Relaxed structures from a DFT study of S on O's site in ZrSiO4 (I41/amd)

They can include metastable forms and reference structures, such as a clean host or a free molecule. Learned potentials proposed many of the starting structures, and made any amorphous part.

A periodic cell (O63SSi16Zr16, charge +1, net moment 1 μB), relaxed in HSE06 with forces of up to 0.15 eV/Å left:
96
Lattice="6.6226 -6.6226 5.988 6.6226 6.6226 5.988 -6.6226 -6.6226 5.988" pbc="T T T"
O -1.201 -1.708 2.634
O 1.236 -1.845 2.682
Si 0.008 -1.676 3.727
Zr 3.326 1.669 3.768
O 3.278 -0.444 4.142
O 3.36 -2.885 4.173
O 0.03 -0.407 4.746
O -0.037 -2.863 4.84
Si 3.31 -1.653 5.232
Zr 0.005 -4.954 5.263
O -4.544 -4.905 5.638
O -2.108 -4.987 5.675
O 2.126 -4.96 5.662
O 4.579 -4.996 5.677
O 2.108 1.639 5.691
O 4.542 1.63 5.657
O 2.091 -1.664 6.304
O 4.527 -1.622 6.307
Si -3.334 -4.952 6.733
Si 3.343 -4.967 6.739
Zr -0.004 -1.664 6.719
Zr 6.617 -1.613 6.712
Si 3.331 1.643 6.748
Zr 6.594 4.655 6.663
O 0.01 -6.176 7.145
O 6.607 2.735 7.144
O -0.001 -3.751 7.16
O 6.568 -3.629 7.153
O 6.633 0.383 7.175
S 6.927 -6.237 7.281
O -3.464 -6.176 7.806
O 3.36 -6.179 7.822
O -3.301 -3.748 7.816
O 3.328 -3.749 7.811
O 3.329 0.435 7.829
O 3.345 2.866 7.814
Zr -3.327 -8.305 8.231
Zr 3.313 -8.282 8.231
Si -0.003 -4.97 8.224
Zr 3.304 -1.657 8.232
Si 6.626 1.565 8.272
Si 6.636 -4.55 8.44
O -1.225 -8.259 8.63
O 1.217 -8.275 8.632
O -1.221 -1.664 8.625
O 1.211 -1.673 8.635
O 7.834 -1.668 8.677
O 5.394 -1.636 8.675
O -1.226 -5.01 9.289
O 1.209 -4.986 9.302
O 5.41 1.626 9.329
O 7.843 1.639 9.327
O 5.389 -4.804 9.386
O 7.864 -4.641 9.445
Si -0.004 -8.276 9.691
Zr 3.288 -4.961 9.742
Si -0.01 -1.666 9.702
Si 6.612 -1.62 9.747
Zr 9.927 1.647 9.731
Zr 3.327 1.653 9.726
O 3.314 -9.493 10.142
O 3.314 -7.061 10.139
O 3.296 -2.873 10.148
O 9.977 -2.871 10.156
O 3.27 -0.433 10.162
O 9.94 -0.437 10.151
O -0.026 -2.94 10.744
O -0.011 -9.484 10.766
O 0.003 -7.069 10.778
O 6.574 -2.821 10.85
O -0.014 -0.471 10.784
O 6.629 -0.406 10.816
Zr -0.002 -11.536 11.093
Si 3.31 -8.276 11.221
Zr -0.001 -5.041 11.191
Si 3.287 -1.658 11.224
Si 9.938 -1.653 11.223
Zr 6.622 -4.944 11.292
O 2.077 -4.976 11.648
O 4.513 -4.987 11.664
O 2.089 -8.281 12.293
O 4.525 -8.262 12.294
O 2.057 -1.722 12.288
O 8.726 -1.654 12.302
O 11.162 -1.67 12.295
O 4.493 -1.629 12.313
Si 3.295 -4.981 12.73
Zr 6.612 -1.635 12.711
O 6.623 -6.191 13.124
O 6.614 -3.749 13.14
O 3.283 -6.192 13.808
O 3.307 -3.765 13.805
Zr 3.309 -8.278 14.219
Si 6.621 -4.977 14.193
O 5.403 -4.978 15.263
O 7.839 -4.967 15.261

A periodic cell (O63SSi16Zr16), relaxed in HSE06 with forces of up to 0.11 eV/Å left:
96
Lattice="6.6226 -6.6226 5.988 6.6226 6.6226 5.988 -6.6226 -6.6226 5.988" pbc="T T T"
O 1.246 -1.855 2.69
O -1.214 -1.759 2.65
Si 0.009 -1.684 3.719
Zr 3.317 1.664 3.745
O 3.277 -0.439 4.14
O 3.357 -2.878 4.167
O 0.022 -0.417 4.744
O -0.023 -2.865 4.843
Si 3.313 -1.65 5.226
Zr 0.014 -4.956 5.257
O 4.554 -4.963 5.637
O -4.484 -4.866 5.589
O -2.075 -4.973 5.669
O 2.119 -4.967 5.666
O 2.112 1.631 5.687
O 4.542 1.633 5.652
O 2.097 -1.66 6.301
O 4.529 -1.619 6.302
Si -3.314 -4.957 6.721
Si 3.35 -4.967 6.728
Zr 0.002 -1.664 6.71
Zr 6.622 -1.627 6.716
Si 3.333 1.64 6.744
Zr 6.59 4.713 6.666
O 6.621 2.754 7.135
O 0.013 -6.178 7.152
S 6.94 -6.246 7.234
O 0.01 -3.751 7.161
O 6.564 -3.622 7.174
O 6.636 0.391 7.168
O -3.334 -6.176 7.801
O 3.366 -6.179 7.812
O -3.313 -3.749 7.807
O 3.334 -3.748 7.801
O 3.337 0.432 7.824
O 3.336 2.863 7.809
Zr -3.333 -8.295 8.22
Zr 3.329 -8.281 8.226
Si 0.005 -4.968 8.228
Zr 3.315 -1.657 8.229
Si 6.635 1.583 8.258
Si 6.627 -4.654 8.397
O -1.219 -8.273 8.633
O 1.224 -8.275 8.636
O -1.217 -1.675 8.616
O 1.218 -1.679 8.626
O 7.841 -1.655 8.675
O 5.398 -1.623 8.675
O -1.215 -4.988 9.297
O 1.222 -4.985 9.3
O 5.42 1.635 9.319
O 7.852 1.64 9.319
O 5.392 -4.789 9.407
O 7.848 -4.658 9.448
Si 0.001 -8.282 9.696
Zr 3.309 -4.961 9.736
Si -0.003 -1.675 9.692
Si 6.618 -1.622 9.744
Zr 3.332 1.661 9.73
Zr 9.944 1.654 9.734
O 3.32 -9.481 10.129
O 3.323 -7.055 10.14
O 3.311 -2.874 10.134
O 9.968 -2.873 10.146
O 9.945 -0.441 10.148
O 3.279 -0.438 10.163
O -0.017 -2.934 10.742
O 0.001 -9.483 10.777
O 0.003 -7.067 10.776
O -0.009 -0.475 10.76
O 6.635 -0.405 10.812
O 6.587 -2.813 10.855
Zr 0.013 -11.556 11.133
Si 3.314 -8.274 11.215
Zr 0.005 -5.028 11.195
Si 3.301 -1.669 11.221
Si 9.932 -1.659 11.218
Zr 6.628 -4.936 11.271
O 2.089 -4.975 11.647
O 4.52 -4.984 11.669
O 2.095 -8.275 12.289
O 4.528 -8.269 12.289
O 2.087 -1.769 12.286
O 8.722 -1.652 12.297
O 11.15 -1.696 12.289
O 4.513 -1.639 12.302
Si 3.302 -4.981 12.732
Zr 6.616 -1.635 12.716
O 6.628 -6.195 13.122
O 6.627 -3.752 13.141
O 3.29 -6.197 13.803
O 3.325 -3.77 13.81
Zr 3.309 -8.282 14.215
Si 6.629 -4.982 14.196
O 5.41 -4.987 15.261
O 7.848 -4.977 15.261

A periodic cell (O63SSi16Zr16, charge -1, net moment 1 μB), relaxed in HSE06 with forces of up to 0.13 eV/Å left:
96
Lattice="6.6226 -6.6226 5.988 6.6226 6.6226 5.988 -6.6226 -6.6226 5.988" pbc="T T T"
O -1.232 -1.801 2.69
O 1.232 -1.801 2.69
Si 0 -1.704 3.738
Zr 3.292 1.664 3.762
O 3.283 -0.436 4.15
O 3.326 -2.869 4.16
O 0 -2.901 4.846
O 0 -0.459 4.789
Zr 0 -5.023 5.235
Si 3.303 -1.65 5.227
O -4.505 -4.919 5.613
O 4.505 -4.919 5.613
O -2.091 -4.98 5.676
O 2.091 -4.98 5.675
O 2.106 1.624 5.718
O 4.537 1.655 5.662
O 2.095 -1.66 6.308
O 4.526 -1.617 6.287
Si -3.331 -4.964 6.732
Si 3.331 -4.964 6.732
Zr 0 -1.688 6.722
Zr 6.623 -1.586 6.671
Zr 6.622 4.814 6.695
Si 3.334 1.648 6.758
O 6.624 -3.601 7.018
O 0 -6.184 7.137
O 6.623 0.439 7.143
O 6.623 2.809 7.148
O 0 -3.761 7.158
S 6.622 -6.131 7.351
O -3.35 -6.178 7.811
O 3.349 -6.178 7.811
O -3.342 -3.746 7.806
O 3.341 -3.746 7.806
O 3.338 0.436 7.83
O 3.323 2.866 7.826
Zr -3.334 -8.279 8.226
Zr 3.333 -8.279 8.226
Si 0 -4.975 8.225
Zr 3.321 -1.649 8.23
Si 6.623 1.618 8.248
Si 6.623 -4.314 8.501
O -1.227 -8.248 8.627
O 1.227 -8.248 8.627
O -1.218 -1.673 8.637
O 1.218 -1.673 8.637
O 5.374 -1.58 8.639
O 7.871 -1.58 8.64
O -1.22 -4.98 9.294
O 1.22 -4.98 9.294
O 5.408 1.637 9.316
O 7.838 1.637 9.316
O 5.372 -4.787 9.473
O 7.873 -4.787 9.473
Si 0 -8.252 9.679
Si 6.622 -1.785 9.688
Si 0 -1.658 9.709
Zr 3.313 1.657 9.74
Zr 9.932 1.658 9.74
Zr 3.331 -4.959 9.75
O 3.296 -9.492 10.148
O 3.34 -7.059 10.137
O 3.306 -2.865 10.148
O 9.939 -2.865 10.148
O 3.282 -0.433 10.164
O 9.963 -0.433 10.164
O 0 -9.46 10.735
O 0 -7.037 10.763
O 0 -2.909 10.76
O 0 -0.463 10.787
O 6.622 -0.496 10.764
O 6.622 -2.859 10.94
Zr 0 -11.543 11.175
Si 3.319 -8.272 11.215
Zr 0 -4.98 11.198
Si 3.304 -1.656 11.226
Si 9.941 -1.656 11.226
Zr 6.623 -4.981 11.299
O 2.086 -4.968 11.65
O 4.517 -4.999 11.706
O 4.527 -8.283 12.296
O 2.096 -8.239 12.275
O 2.091 -1.714 12.298
O 11.154 -1.714 12.298
O 4.511 -1.642 12.308
O 8.734 -1.641 12.307
Si 3.289 -4.974 12.746
Zr 6.623 -1.65 12.702
O 6.623 -6.213 13.151
O 6.623 -3.766 13.178
O 3.284 -6.187 13.818
O 3.299 -3.756 13.814
Zr 3.301 -8.272 14.217
Si 6.623 -4.995 14.224
O 5.396 -4.992 15.277
O 7.849 -4.992 15.277

A periodic cell (O63SSi16Zr16, charge -2), relaxed in HSE06:
96
Lattice="6.6226 -6.6226 5.988 6.6226 6.6226 5.988 -6.6226 -6.6226 5.988" pbc="T T T"
O -1.238 -1.81 2.697
O 1.237 -1.809 2.697
Si 0 -1.728 3.741
Zr 3.266 1.666 3.759
O 3.274 -0.435 4.145
O 3.323 -2.872 4.157
O 0 -2.934 4.838
O -0.001 -0.489 4.802
Zr 0 -5.108 5.21
Si 3.298 -1.65 5.218
O -4.497 -4.916 5.615
O 4.497 -4.914 5.615
O -2.088 -4.988 5.674
O 2.088 -4.989 5.674
O 2.103 1.62 5.722
O 4.529 1.666 5.656
O 2.096 -1.665 6.303
O 4.526 -1.611 6.266
Si -3.328 -4.961 6.733
Si 3.327 -4.961 6.734
Zr 0 -1.715 6.717
Zr 6.623 -1.575 6.667
Zr 6.622 4.864 6.692
Si 3.332 1.656 6.755
O 6.626 -3.608 7.004
O 0 -6.193 7.137
O 6.623 0.467 7.101
O 0 -3.771 7.157
O 6.623 2.829 7.153
S 6.621 -6.121 7.397
O -3.346 -6.174 7.811
O 3.345 -6.174 7.811
O -3.35 -3.741 7.803
O 3.349 -3.741 7.804
O 3.322 0.445 7.825
O 3.32 2.87 7.825
Zr -3.337 -8.276 8.222
Zr 3.336 -8.276 8.222
Si 0 -4.98 8.223
Zr 3.345 -1.634 8.222
Si 6.623 1.622 8.233
O -1.233 -8.25 8.635
O 1.233 -8.249 8.636
Si 6.623 -4.07 8.604
O -1.222 -1.682 8.635
O 1.221 -1.682 8.635
O 5.349 -1.455 8.609
O 7.896 -1.455 8.61
O -1.224 -4.98 9.289
O 1.224 -4.98 9.29
O 5.406 1.618 9.303
O 7.839 1.619 9.303
O 5.378 -4.802 9.476
O 7.867 -4.802 9.476
Si 6.622 -1.957 9.607
Si 0 -8.26 9.68
Zr 3.356 -4.957 9.747
Si 0 -1.663 9.7
Zr 3.309 1.655 9.74
Zr 9.936 1.655 9.74
O 3.299 -9.494 10.145
O 3.35 -7.057 10.133
O 3.336 -2.858 10.145
O 9.909 -2.858 10.144
O 3.267 -0.426 10.169
O 9.979 -0.426 10.17
O -0.001 -9.467 10.734
O -0.001 -7.037 10.757
O 0 -2.909 10.752
O 6.622 -0.564 10.752
O 0 -0.466 10.779
O 6.622 -2.886 11.034
Zr 0 -11.561 11.218
Si 3.324 -8.273 11.206
Zr 0 -4.966 11.195
Si 3.309 -1.651 11.225
Si 9.936 -1.652 11.225
Zr 6.623 -4.997 11.311
O 2.093 -4.957 11.644
O 4.519 -5.003 11.711
O 4.526 -8.288 12.291
O 2.096 -8.233 12.254
O 2.093 -1.72 12.292
O 11.151 -1.721 12.292
O 4.501 -1.631 12.319
O 8.744 -1.63 12.319
Si 3.291 -4.967 12.744
Zr 6.623 -1.665 12.695
O 6.623 -6.231 13.163
O 6.623 -3.784 13.221
O 3.301 -6.177 13.813
O 3.302 -3.752 13.813
Zr 3.277 -8.257 14.209
Si 6.623 -5.019 14.247
O 5.393 -5.015 15.295
O 7.852 -5.016 15.295

A periodic cell (O63SSi16Zr16, charge +4), relaxed in DD-RSH-CAM with forces of up to 0.13 eV/Å left:
96
Lattice="6.6226 -6.6226 5.988 6.6226 6.6226 5.988 -6.6226 -6.6226 5.988" pbc="T T T"
S 1.014 0.676 1.307
O -1.176 -1.606 2.625
O 1.21 -1.733 2.681
Si -0.003 -1.687 3.746
Zr 3.47 1.66 3.757
O 3.251 -0.442 4.145
O 3.318 -2.872 4.17
O -0.051 -2.899 4.811
O 0.028 -0.471 4.838
Zr 0.002 -4.945 5.227
Si 3.277 -1.647 5.234
O 2.051 1.654 5.528
O -2.21 -4.945 5.555
O 4.501 1.665 5.629
O 2.061 -4.95 5.665
O 4.481 -5 5.671
O -4.742 -5.124 6.228
O 2.071 -1.682 6.323
O 4.491 -1.597 6.295
Si 3.244 1.664 6.65
Zr 6.611 -1.519 6.668
Zr 6.618 4.788 6.731
Si -3.119 -4.962 6.838
Si 3.262 -4.967 6.752
Zr -0.005 -1.691 6.789
O -0.038 -3.745 7.15
O 6.628 0.496 7.098
O -0.036 -6.127 7.155
O 6.352 -3.569 7.202
O 6.626 2.844 7.151
O 3.234 0.469 7.747
O 3.281 2.859 7.746
O 3.257 -6.182 7.809
O 3.33 -3.759 7.819
O -3.182 -3.741 7.85
O -3.075 -6.182 7.863
Zr -3.299 -8.334 8.248
Zr 3.316 -8.262 8.219
Si 0.024 -4.927 8.236
Zr 3.284 -1.652 8.217
Si 6.633 1.634 8.223
O 7.853 -1.478 8.544
O 7.775 -5.099 8.637
O 5.399 -1.498 8.61
O -1.2 -8.261 8.667
O 1.209 -8.231 8.661
Si 6.39 -4.097 8.686
O -1.198 -1.582 8.699
O 1.202 -1.612 8.691
O 5.371 -5.094 9.35
O -1.154 -4.926 9.345
O 1.223 -4.934 9.3
O 5.422 1.611 9.277
O 7.804 1.619 9.327
Si 6.658 -1.556 9.6
Zr 3.371 1.648 9.556
Si 0.008 -8.227 9.732
Zr 3.265 -4.987 9.739
Zr 9.877 1.646 9.728
Si 0.006 -1.566 9.784
O 6.729 -3.184 10.031
O 3.307 -9.529 10.124
O 3.334 -7.091 10.142
O 3.375 -2.856 10.123
O 9.892 -2.862 10.136
O 3.28 -0.407 10.162
O 9.922 -0.436 10.164
O -0.002 -9.431 10.805
O 0.003 -7.012 10.782
O 0 -2.824 10.821
O 6.644 -0.613 10.874
O 0.007 -0.379 10.922
Zr -0.205 -11.439 11.146
Si 3.327 -8.311 11.21
Zr 0.028 -4.939 11.209
Si 3.35 -1.655 11.213
Si 9.913 -1.659 11.226
Zr 6.514 -5.145 11.4
O 2.098 -4.954 11.639
O 4.508 -4.967 11.702
O 2.111 -8.329 12.27
O 4.535 -8.271 12.303
O 2.144 -1.693 12.305
O 4.578 -1.705 12.28
O 8.693 -1.691 12.298
O 11.136 -1.659 12.303
Si 3.275 -4.962 12.745
Zr 6.631 -1.557 12.841
O 6.647 -3.742 13.095
O 6.629 -6.154 13.216
O 3.295 -6.164 13.814
O 3.272 -3.767 13.826
Zr 3.338 -8.234 14.213
Si 6.648 -4.896 14.251
O 5.398 -4.889 15.287
O 7.819 -4.898 15.379

A periodic cell (O63SSi16Zr16, charge +3, net moment 1 μB), relaxed in DD-RSH-CAM with forces of up to 0.25 eV/Å left:
96
Lattice="6.6226 -6.6226 5.988 6.6226 6.6226 5.988 -6.6226 -6.6226 5.988" pbc="T T T"
S 0.686 0.576 1.343
O -1.161 -1.638 2.64
O 1.24 -1.798 2.713
Zr 3.444 1.651 3.715
Si 0.015 -1.708 3.755
O 3.269 -0.438 4.133
O 3.347 -2.862 4.179
O -0.035 -2.897 4.842
O 0.025 -0.471 4.82
Zr 0.007 -4.949 5.243
Si 3.294 -1.636 5.236
O 2.038 1.646 5.544
O -2.077 -4.953 5.642
O 4.481 1.664 5.633
O 2.113 -4.951 5.664
O 4.555 -4.981 5.685
O -4.523 -4.897 5.689
O 2.079 -1.66 6.318
O 4.502 -1.575 6.302
Si 3.323 -4.961 6.747
Si -3.259 -4.938 6.726
Zr 6.625 -1.511 6.669
Si 3.236 1.664 6.681
Zr 6.63 4.748 6.748
Zr 0.006 -1.698 6.793
O 6.598 0.485 7.12
O 0.008 -6.135 7.167
O 0.001 -3.737 7.173
O 6.411 -3.52 7.222
O 6.611 2.816 7.175
O -3.257 -6.169 7.79
O 3.283 -6.177 7.811
O -3.291 -3.76 7.835
O 3.338 -3.749 7.819
O 3.226 0.47 7.782
O 3.271 2.863 7.773
Zr -3.305 -8.32 8.24
Zr 3.336 -8.274 8.225
Si 0.017 -4.931 8.241
Zr 3.293 -1.629 8.225
Si 6.609 1.616 8.259
O 7.658 -5.216 8.644
O 5.407 -1.523 8.631
O 7.866 -1.453 8.55
O -1.194 -8.231 8.663
O 1.217 -8.232 8.664
Si 6.38 -4.076 8.687
O -1.192 -1.601 8.705
O 1.207 -1.609 8.696
O -1.189 -4.948 9.319
O 1.199 -4.935 9.323
O 5.405 1.604 9.317
O 7.804 1.606 9.339
O 5.322 -5.023 9.363
Si 6.677 -1.56 9.604
Si 0.012 -8.211 9.729
Zr 3.24 -4.975 9.744
Zr 3.316 1.658 9.692
Si 0.012 -1.577 9.791
Zr 9.909 1.65 9.755
O 6.778 -3.192 10.023
O 3.353 -9.487 10.123
O 3.341 -7.067 10.15
O 3.361 -2.864 10.139
O 9.898 -2.87 10.134
O 3.305 -0.431 10.171
O 9.942 -0.446 10.174
O 0.001 -9.41 10.8
O 0.005 -6.998 10.781
O -0.001 -2.846 10.818
O 6.658 -0.631 10.884
O 0.025 -0.398 10.93
Zr -0.053 -11.431 11.132
Si 3.34 -8.285 11.217
Zr -0.004 -4.944 11.227
Si 3.349 -1.666 11.229
Si 9.925 -1.671 11.231
Zr 6.501 -5.152 11.384
O 2.076 -4.956 11.665
O 4.494 -4.975 11.71
O 2.117 -8.285 12.267
O 4.542 -8.269 12.317
O 2.141 -1.722 12.317
O 4.581 -1.706 12.29
O 8.702 -1.7 12.3
O 11.144 -1.682 12.311
Si 3.265 -4.966 12.761
Zr 6.64 -1.552 12.843
O 6.613 -3.736 13.065
O 6.595 -6.161 13.19
O 3.299 -6.169 13.828
O 3.282 -3.768 13.838
Zr 3.343 -8.245 14.216
Si 6.609 -4.896 14.214
O 5.404 -4.892 15.286
O 7.804 -4.887 15.294

A periodic cell (O63SSi16Zr16, charge +2), relaxed in DD-RSH-CAM with forces of up to 0.32 eV/Å left:
96
Lattice="6.6226 -6.6226 5.988 6.6226 6.6226 5.988 -6.6226 -6.6226 5.988" pbc="T T T"
S 0.739 0.492 1.201
O -1.161 -1.589 2.599
O 1.239 -1.804 2.684
Si 0.016 -1.656 3.724
Zr 3.351 1.664 3.814
O 3.348 -2.896 4.171
O 3.279 -0.465 4.178
O -0.067 -2.86 4.81
O 0.046 -0.423 4.78
Si 3.303 -1.675 5.242
Zr 0 -4.943 5.26
O -2.331 -4.974 5.593
O 2.07 -4.959 5.659
O 4.486 -5 5.654
O 2.133 1.638 5.685
O 4.554 1.638 5.651
O -4.863 -5.311 6.185
O 2.093 -1.7 6.314
O 4.516 -1.652 6.313
Zr 6.602 4.734 6.648
Si 3.273 -4.972 6.738
Zr -0.01 -1.648 6.716
Zr 6.606 -1.591 6.723
Si 3.349 1.643 6.723
Si -3.285 -5.027 6.854
O -0.052 -6.151 7.135
O -0.044 -3.758 7.135
O 6.624 2.786 7.128
O 6.516 -3.625 7.155
O 6.645 0.429 7.156
O 3.315 -6.179 7.806
O -3.33 -3.774 7.827
O 3.313 -3.769 7.807
O 3.345 0.441 7.801
O 3.368 2.855 7.791
O -3.215 -6.211 7.91
Zr 3.308 -8.264 8.216
Si -0.007 -4.955 8.222
Zr 3.297 -1.684 8.223
Si 6.641 1.613 8.237
Zr -3.3 -8.342 8.253
Si 6.67 -4.564 8.416
O -1.204 -8.291 8.636
O 1.215 -8.254 8.629
O 1.197 -1.665 8.635
O -1.221 -1.649 8.619
O 7.815 -1.658 8.671
O 5.395 -1.606 8.669
O -1.195 -4.957 9.316
O 1.217 -4.978 9.279
O 5.428 -4.913 9.325
O 5.428 1.646 9.3
O 7.828 1.658 9.316
O 7.861 -4.606 9.469
Zr 3.38 1.636 9.595
Si 0.007 -8.27 9.696
Zr 3.307 -4.974 9.727
Si -0.018 -1.646 9.697
Si 6.602 -1.604 9.744
Zr 9.884 1.64 9.697
O 3.27 -9.529 10.14
O 3.32 -7.097 10.129
O 3.326 -2.867 10.127
O 9.924 -0.435 10.141
O 9.98 -2.854 10.151
O 3.255 -0.433 10.151
O 0 -9.486 10.764
O 0.001 -7.069 10.78
O -0.013 -2.892 10.755
O 6.557 -2.801 10.842
O -0.044 -0.45 10.781
O 6.614 -0.39 10.809
Zr -0.188 -11.513 11.081
Si 3.3 -8.306 11.212
Zr 0.025 -5.008 11.172
Si 3.307 -1.664 11.212
Si 9.934 -1.646 11.217
Zr 6.637 -4.939 11.287
O 2.11 -4.98 11.62
O 4.528 -4.986 11.646
O 2.086 -8.308 12.289
O 4.506 -8.286 12.289
O 2.092 -1.73 12.278
O 11.148 -1.652 12.29
O 4.503 -1.637 12.302
O 8.73 -1.646 12.296
Si 3.314 -4.989 12.707
Zr 6.609 -1.633 12.711
O 6.66 -6.17 13.149
O 6.664 -3.757 13.148
O 3.28 -6.191 13.789
O 3.308 -3.792 13.794
Zr 3.303 -8.276 14.215
Si 6.664 -4.964 14.214
O 5.405 -4.959 15.246
O 7.838 -4.953 15.348

A periodic cell (O63SSi16Zr16), relaxed in DD-RSH-CAM with forces of up to 0.38 eV/Å left:
96
Lattice="6.6226 -6.6226 5.988 6.6226 6.6226 5.988 -6.6226 -6.6226 5.988" pbc="T T T"
O -1.21 -1.774 2.662
O 1.239 -1.815 2.689
Si 0.009 -1.687 3.722
Zr 3.32 1.665 3.747
O 3.296 -0.442 4.146
O 3.345 -2.866 4.161
O -0.007 -2.865 4.842
O 0.011 -0.434 4.754
Si 3.317 -1.65 5.226
Zr 0.01 -4.96 5.262
O -4.485 -4.889 5.588
O 4.537 -4.937 5.621
O -2.087 -4.974 5.672
O 2.122 -4.97 5.668
O 2.124 1.637 5.691
O 4.538 1.637 5.656
O 2.109 -1.655 6.298
O 4.526 -1.627 6.302
Si -3.323 -4.958 6.72
Si 3.35 -4.964 6.725
Zr 0.005 -1.672 6.704
Zr 6.624 -1.623 6.726
Si 3.336 1.641 6.747
Zr 6.603 4.696 6.659
O 6.624 2.749 7.14
O 0.011 -6.175 7.156
S 6.811 -6.238 7.208
O 0.009 -3.764 7.158
O 6.596 -3.596 7.215
O 6.634 0.396 7.173
O -3.353 -6.168 7.801
O 3.374 -6.172 7.806
O -3.321 -3.755 7.802
O 3.338 -3.756 7.801
O 3.336 0.437 7.823
O 3.337 2.853 7.816
Zr -3.333 -8.292 8.225
Zr 3.336 -8.284 8.226
Si 0.006 -4.971 8.228
Zr 3.321 -1.659 8.229
Si 6.632 1.584 8.259
Si 6.629 -4.641 8.415
O -1.208 -8.277 8.63
O 1.219 -8.278 8.634
O -1.207 -1.688 8.611
O 1.214 -1.689 8.617
O 5.407 -1.617 8.684
O 7.841 -1.635 8.684
O -1.205 -4.987 9.298
O 1.216 -4.985 9.299
O 5.425 1.632 9.32
O 7.84 1.637 9.32
O 5.402 -4.766 9.426
O 7.846 -4.701 9.452
Si 0.004 -8.279 9.694
Zr 3.312 -4.96 9.734
Si 0.001 -1.682 9.683
Si 6.623 -1.615 9.747
Zr 3.334 1.659 9.735
Zr 9.933 1.656 9.738
O 3.313 -9.476 10.134
O 3.326 -7.062 10.139
O 3.306 -2.87 10.138
O 9.96 -2.869 10.144
O 9.958 -0.45 10.152
O 3.285 -0.45 10.159
O -0.006 -2.93 10.741
O -0.003 -0.486 10.738
O 0.003 -9.473 10.775
O 0.004 -7.07 10.772
O 6.633 -0.407 10.816
O 6.608 -2.801 10.854
Zr 0.006 -11.542 11.101
Si 3.315 -8.272 11.215
Zr 0.006 -5.032 11.191
Si 3.306 -1.67 11.22
Si 9.939 -1.664 11.218
Zr 6.63 -4.937 11.273
O 2.095 -4.98 11.646
O 4.51 -4.982 11.674
O 2.103 -8.265 12.289
O 4.522 -8.271 12.287
O 2.098 -1.757 12.285
O 11.152 -1.723 12.285
O 4.509 -1.644 12.302
O 8.738 -1.649 12.299
Si 3.299 -4.981 12.733
Zr 6.623 -1.633 12.715
O 6.629 -6.19 13.121
O 6.628 -3.764 13.131
O 3.293 -6.189 13.806
O 3.308 -3.776 13.81
Zr 3.309 -8.283 14.214
Si 6.628 -4.982 14.188
O 5.415 -4.978 15.251
O 7.837 -4.974 15.254

A periodic cell (O63SSi16Zr16, charge -1, net moment 1 μB), relaxed in DD-RSH-CAM with forces of up to 0.26 eV/Å left:
96
Lattice="6.6226 -6.6226 5.988 6.6226 6.6226 5.988 -6.6226 -6.6226 5.988" pbc="T T T"
O -1.225 -1.797 2.69
O 1.224 -1.797 2.69
Si 0 -1.705 3.738
Zr 3.29 1.665 3.764
O 3.324 -2.86 4.16
O 3.285 -0.442 4.15
O 0 -2.893 4.846
O 0 -0.469 4.791
Zr 0 -5.02 5.236
Si 3.304 -1.649 5.226
O -4.494 -4.918 5.611
O 4.494 -4.917 5.612
O -2.097 -4.979 5.675
O 2.097 -4.979 5.675
O 2.115 1.627 5.72
O 4.53 1.654 5.664
O 2.103 -1.66 6.307
O 4.519 -1.617 6.287
Si -3.329 -4.962 6.732
Si 3.329 -4.962 6.732
Zr 0 -1.689 6.721
Zr 6.623 -1.588 6.672
Zr 6.622 4.798 6.686
Si 3.334 1.648 6.759
O 6.623 -3.599 7.03
O 0 -6.176 7.138
O 6.623 0.441 7.144
O 6.623 2.798 7.148
O 0 -3.767 7.159
S 6.622 -6.129 7.335
O -3.346 -6.169 7.81
O 3.346 -6.169 7.81
O -3.341 -3.752 7.805
O 3.341 -3.752 7.806
O 3.338 0.443 7.831
O 3.326 2.858 7.827
Zr -3.335 -8.28 8.226
Zr 3.334 -8.28 8.225
Si 0 -4.974 8.225
Zr 3.323 -1.648 8.229
Si 6.623 1.613 8.248
Si 6.623 -4.311 8.51
O -1.219 -8.249 8.627
O 1.219 -8.249 8.627
O -1.211 -1.677 8.634
O 1.211 -1.677 8.634
O 5.381 -1.579 8.642
O 7.864 -1.579 8.642
O -1.212 -4.98 9.294
O 1.212 -4.98 9.294
O 5.415 1.634 9.316
O 7.83 1.634 9.316
O 5.379 -4.783 9.482
O 7.866 -4.783 9.482
Si 0 -8.251 9.679
Si 6.622 -1.776 9.691
Si 0 -1.665 9.704
Zr 3.313 1.657 9.741
Zr 9.932 1.657 9.741
Zr 3.333 -4.958 9.752
O 3.298 -9.483 10.148
O 3.338 -7.065 10.138
O 3.308 -2.859 10.147
O 9.937 -2.859 10.147
O 3.284 -0.442 10.165
O 9.961 -0.442 10.165
O 0 -9.45 10.736
O 0 -7.044 10.763
O 0 -2.909 10.756
O 0 -0.476 10.777
O 6.622 -0.498 10.769
O 6.622 -2.847 10.94
Zr 0 -11.535 11.168
Si 3.318 -8.271 11.214
Zr 0 -4.986 11.195
Si 3.304 -1.658 11.226
Si 9.941 -1.658 11.226
Zr 6.623 -4.977 11.305
O 2.093 -4.969 11.652
O 4.508 -4.996 11.708
O 4.519 -8.282 12.295
O 2.103 -8.24 12.274
O 2.098 -1.719 12.297
O 11.147 -1.719 12.297
O 4.502 -1.643 12.307
O 8.743 -1.643 12.307
Si 3.288 -4.975 12.747
Zr 6.623 -1.649 12.701
O 6.623 -6.205 13.151
O 6.623 -3.774 13.176
O 3.284 -6.18 13.819
O 3.296 -3.765 13.815
Zr 3.3 -8.27 14.217
Si 6.623 -4.994 14.223
O 5.404 -4.988 15.276
O 7.841 -4.988 15.276
